Simulation summary

At the HSE level, a (11-20) slab of HfTaB4 [P6/mmm, No. 191] (7.8 Å thick layer) shows a density of states within about 0.2 eV of the Fermi energy of 0.164 states/eV per atom.

According to HISS, the (010) surface of CdSiN2 [Pna21] (16.7 Å film) has a computed lowest direct bandgap of 3.705 eV.

According to SevenNet-l3i5 (machine-learned potential), Ag4Al [I4/m, No. 87] has a B0 of 91 GPa.

At the HSE level, a (10-11) slab of ZrTi6Sb6 [P6/mmm, No. 191] (4.3 Å thick layer) (remark: doubtful: it includes the strain energy of another functional's geometry) shows a surface energy σ of 1.1 J/m².

At the r2SCAN+rVV10 level, a substitutional S impurity at the N site (S_{N}) in cubic antiperovskite copper palladium nitride (1/8 substitution) shows a density of states within about 0.4 eV of the Fermi energy of 0.148 states/eV per atom.

According to r²SCAN, a (110) slab of V5Se4 [I4/m, No. 87] (13.0 Å thick layer) has a mean distance to the closest neighbouring atom of 2.481 Å, a slab thickness d between the centres of the outermost atoms of 11.11 Å and a shortest nearest-neighbor distance of 2.452 Å.

According to SOGGA, monoclinic tungsten diphosphide has a computed VBM–CBM gap of 0.0 eV. Experiment gives WP2 (Cmc21) a band gap of 0 eV (a metal, no gap).

According to r²SCAN, a substitutional Bi impurity at the In site (Bi_{In}) in Pd3In [Pm-3m, No. 221] (1/8 substitution) (remark: doubtful) has an energy of substitution of 0.6 eV.

According to MS0, TlAgMnSnBr6 [R3, No. 146] has a net spin moment of 0.5 μ_B/atom.

According to r²SCAN, a neutral O interstitial in BaCu [R-3m] (28-atom cell) (remark: doubtful: the average over energy may be far from the value at the Fermi level itself, and can even change the other way) has a density of states within about 0.4 eV of the Fermi energy of 0.696 states/eV per atom.

At the r²SCAN level, the (110) surface of LaNiAu2 [Cmcm] (11.5 Å film) shows a workfunction of 4.3 eV.

According to r2SCAN+rVV10, a (001) slab of ScNiAl2 [Cmcm, No. 63] (10.0 Å thick layer) has a density of states within about 0.2 eV of the Fermi energy of 0.562 states/eV per atom.

According to WC, a (110) slab of MgHN [Ama2, No. 40] (7.0 Å thick layer) (remark: doubtful: it includes the strain energy of another functional's geometry) has a surface energy σ of 1.0 J/m².

According to PBEsol+D3(BJ), the (100) surface of SnGe [P21] (12.6 Å film, hydrogen-capped) (remark: doubtful: it includes the strain energy of another functional's geometry) has a surface energy referenced to the bulk and molecular H2 of 0.768 J/m².

According to HSE, pyrochlore iridate Y2Ir2O7 has an atomic volume of 12 Å³/atom.

At the r²SCAN level, a neutral Pt-on-As antisite (Pt_{As}) in LaPtAs [P63/mmc, No. 194] (36 atoms per supercell) shows a density of states within about 0.4 eV of the Fermi energy of 0.282 states/eV per atom.

At the rev-vdW-DF2 level, the (0001) surface of NbIr3 [P63/mmc] (8.9 Å film) shows a workfunction of 5.7 eV.

At the HSE06+D3(BJ) level, Pd4Se3S5 [P3m1] shows an atomic volume of 17 Å³/atom.

At the WC level, CaCu4Zn4 [I4/m, No. 87] shows a computed VBM–CBM gap of 0.0 eV.

According to GGA-PBEsol, a neutral missing Mo atom (v_{Mo}) in ordered W0.75Mo0.25 [I4/mmm, No. 139] (in the tungsten-rich limit, using a cell of 32 atoms) has an energy of formation of 3.5 eV.

According to r²SCAN, the (11-20) surface of LaRhCuZn [R3m] (4.3 Å film) has a workfunction of 3.8 eV.

According to r²SCAN, Ca2YAgSe4 [P2/m, No. 10] has a computed largest eigenvalue gap in the neighborhood of the Fermi level of 1.128 eV and a computed E_LUMO − E_HOMO of 1.128 eV.

At the GGA-PBEsol level, a (100) slab of MgCu5 [C2/m, No. 12] (7.8 Å thick layer) shows a workfunction of 4.6 eV.

According to GGA-PBEsol, a (100) slab of BaMnFeP2 [I-4m2, No. 119] (7.6 Å thick layer) has a surface energy σ of 1.5 J/m².

According to AM05, a substitutional B impurity at the O site (B_{O}) in MgZr3O [Pm-3m, No. 221] (1/8 substitution) (remark: doubtful: it includes the strain energy of another functional's geometry) has an energy of substitution of 4.0 eV.

According to SG4, a (010) slab of ordered Mg0.25Zn0.75S [Cm, No. 8] (3.8 Å thick layer) has an E_vac − E_VBM of 6.3 eV.

According to r²SCAN, a neutral missing Pd atom (v_{Pd}) in YPtPdIn [P63mc, No. 186] (supercell size: 32 atoms, reference: pure elements) has an energy of formation of 1.5 eV.

According to BEEF-vdW, a substitutional N impurity at the C site (N_{C}) (site 3 of 5) in Nb2Si3C5 [P3m1, No. 156] (1/20 substitution) has a density of states within about 0.4 eV of the Fermi energy of 0.353 states/eV per atom.

At the PBEsol+DMFT level, Han purple (BaCuSi2O6) [I4/mmm, No. 139] shows a largest local d moment surviving at long times in the paramagnet of 0.830 Bohr magnetons and an instantaneous d-shell moment (maximum over sites) of 0.932 Bohr magnetons.

According to r²SCAN, a substitutional Si impurity at the Ti site (Si_{Ti}) in n = 2 Ruddlesden–Popper Sr3Ti2O7 (1/8 substitution) has an energy of substitution of 2.0 eV.

According to HSE, Cu substituting for Au in AuAg2 [Immm] (1 in 9) has a density of states within about 0.4 eV of the Fermi energy of 0.250 states/eV per atom.

According to r²SCAN, a substitutional Al impurity at the Ge site (Al_{Ge}) in ZrGeSiN4 [I212121, No. 24] (1/4 substitution) has a cell spin magnetic moment of 0.959 Bohr magnetons and a max. atomic spin moment ms of 0.231 Bohr magnetons.